crystal, space group, system, measured, theory, remark, result
CrSiTeS₂, -, sheet, -, rSCAN, not the ground state, highest spin moment of any atom 3.145 Bohr magnetons
BeGeAs2, P3m1, "(11-20) surface, 5.7 Å film", -, GGA-PBE, doubtful: it includes the strain energy of another functional's geometry, E_surf 0.64 J m⁻²
D1a Ni₄Mo, -, -, -, GGA-PBE, -, mean density of states in a window of roughly ±0.2 eV centred on E_F 1.018 states/eV per atom
VTi₂ZrHfN₅, Imm2, -, -, vdW-DF-cx, -, mean density of states in a window of roughly ±0.4 eV centred on E_F 0.511 states/eV per atom; spin polarization near the Fermi level 8.90 %; highest spin moment of any atom 0.524 Bohr magnetons
ordered Si₀.₅Ge₀.₂₅Sn₀.₂₅, R3m, -, -, HSE, -, computed minimum direct band gap 0.565 eV
ordered AlP₀.₅Sb₀.₅, R3m, "Fᵢ⁰ defect, 28 atoms per supercell, pure elements as reference", -, GGA-PBEsol, -, defect formation energy -3.35 eV
cubic PbCsCl₃, -, -, volume 35.22 Å³/atom (diffraction), PET-MAD-S 1.6+D3(BJ) (machine-learned potential), -, volume per atom 35.9 Å³/atom
ordered Hf₀.₅Ti₀.₅S₂, C2/c, "sheet, 1 ML", -, GGA-PBE, -, electron affinity χ 5.66 eV
SnZr₂Ba₃O₉, P3̄m1, -, -, MACE-MPA-0 (machine-learned potential), -, volume per atom 15.1 Å³/atom
Bi2Sb2SeSTe4, Cm, "sheet, 1 layer", -, PBE+D3(BJ), -, computed minimum direct band gap 1.023 eV
ordered Zr₀.₂₅Ti₀.₇₅O₂, Cm, "V_O⁰ defect (site 7 of 8), 36 atoms per supercell, pure elements as reference", -, GGA-PBEsol, -, defect formation energy 5.35 eV
half-Heusler SnCuMg, -, "(110) facet, 4.4 Å thick film", -, LDA, doubtful, mean density of states in a window of roughly ±0.2 eV centred on E_F 0.525 states/eV per atom